{"compound": "CsCdP3O6", "space_group": "R3", "method": "MACE-MPA-0+D3(BJ) (machine-learned potential)", "incompressibility [GPa]": 34}
{"compound": "stannite-type Cu2HgSiTe4", "method": "WC", "incompressibility [GPa]": 54}
{"compound": "Cd3HgS4", "space_group": "P-43m", "system": "on the lattice of Cd3HgSe4", "method": "DFT-PBEsol", "incompressibility [GPa]": 32}
{"compound": "CdI2-type tin diselenide", "method": "SevenNet-l3i5+D3(BJ) (machine-learned potential)", "incompressibility [GPa]": 30}
{"compound": "yttrium barium niobium oxide (YBa2NbO6)", "space_group": "P4/mmm", "method": "MACE-MPA-0 (machine-learned potential)", "incompressibility [GPa]": 122}
{"compound": "Sn3P4", "space_group": "P63/m", "method": "DFT (LDA)", "incompressibility [GPa]": 45}
{"compound": "Al3PAs2", "space_group": "Imm2", "method": "PET-OMat-S (machine-learned potential)", "incompressibility [GPa]": 72}
{"compound": "magnesium zinc selenide (MgZn2Se3)", "space_group": "Pmm2", "method": "DFT-PBE", "incompressibility [GPa]": 52}
{"compound": "ZnHgSeTe", "space_group": "R3m", "method": "SevenNet-0 (machine-learned potential)", "incompressibility [GPa]": 40}
{"compound": "HfV2Si6", "space_group": "C222", "method": "PET-OMAD-S (machine-learned potential)", "incompressibility [GPa]": 160}
{"compound": "Sn2GePb2", "space_group": "R3m", "method": "MACE-MPA-0 (machine-learned potential)", "incompressibility [GPa]": 32}
{"compound": "indium gallium antimonide (In2GaSb3)", "space_group": "Imm2", "method": "SevenNet-0 (machine-learned potential)", "incompressibility [GPa]": 37}
{"compound": "Ba2LiGaO4", "space_group": "P4/mmm", "method": "SevenNet-0 (machine-learned potential)", "incompressibility [GPa]": 75}
{"compound": "tantalum chromium nitride (Ta3Cr3N4)", "space_group": "P4mm", "method": "PET-OMat-S (machine-learned potential)", "incompressibility [GPa]": 283}
{"compound": "rock-salt indium nitride", "system": "at the lattice parameters of ScN", "method": "DFT-PBEsol", "incompressibility [GPa]": 300, "experiment": "unstrained InN (Fm-3m): bulk modulus 170 GPa"}
{"compound": "HfSiC2", "space_group": "P63mc", "method": "SevenNet-0 (machine-learned potential)", "incompressibility [GPa]": 191}
{"compound": "scandium indium gallium oxide (Sc2InGaO6)", "space_group": "P-6m2", "method": "SevenNet-l3i5 (machine-learned potential)", "incompressibility [GPa]": 165}
{"compound": "zinc-blende CuCl", "space_group": "F-43m", "method": "MACE-MPA-0 (machine-learned potential)", "incompressibility [GPa]": 37, "experiment": "bulk modulus 39.3 GPa (sphalerite)"}
{"compound": "zirconium aluminum carbide (Zr5Al2C3)", "space_group": "R-3m", "method": "SevenNet-l3i5 (machine-learned potential)", "incompressibility [GPa]": 129}
{"compound": "Ga3As2Sb", "space_group": "I-4m2", "system": "at the lattice parameters of Al3As2Sb", "method": "DFT (LDA)", "incompressibility [GPa]": 63}
{"compound": "Nb6WC2P5", "space_group": "P3m1", "method": "PET-OMAD-S (machine-learned potential)", "incompressibility [GPa]": 210}
{"compound": "intermetallic NiAgCu2", "space_group": "P4/mmm", "method": "MACE-MPA-0 (machine-learned potential)", "incompressibility [GPa]": 129}
{"compound": "Cs2Pb2Br3I3", "space_group": "Pmmm", "method": "DFT-PBEsol", "incompressibility [GPa]": 19}
{"compound": "cadmium indium oxide (Cd2In2O5)", "space_group": "P63/mmc", "method": "DFT-PBE", "incompressibility [GPa]": 116}